Simulation summary

| Crystal | Symmetry | Case | Method | Result | measured |
|---|---|---|---|---|---|
| AlB$_4$P$_4$Sb | #44 | - | GGA-PBEsol | formation enthalpy -0.12 eV/atom | - |
| AlAu$_2$Ag | #8 | - | PET-OMAD-S (machine-learned potential) | bulk modulus B$_0$ 131 GPa | - |
| SrCaAg2 | P4/mmm | - | PET-OMAD-S (machine-learned potential) | bulk modulus B$_0$ 35 GPa | - |
| ceria (CeO2) | Fm-3m | -0.75% uniaxial strain along [001] | M05 | calculated bandgap 4.44 eV | unstrained CeO2 (fluorite, Fm-3m): band gap 3.2 eV (single crystal, UV-visible absorption) |
| ordered Mg$_{0.5}$Hg$_{0.5}$O | #166 | under 4 GPa | evGW0@r2SCAN | calculated bandgap 3.17 eV | - |
| Pd$_3$Na$_2$O$_4$ | #71 | ε_[001] = -2%, uniaxial | r²SCAN | mean atomic volume 12.0 Å³ per atom | - |
| WVSi$_2$C$_4$ | #156 | - | r²SCAN | density of states within about 0.2 eV of the Fermi energy 0.308 states/eV per atom | - |
| Zr$_2$Hf$_3$Sc | #189 | - | HSE | density of states within about 0.2 eV of the Fermi energy 0.486 states/eV per atom | - |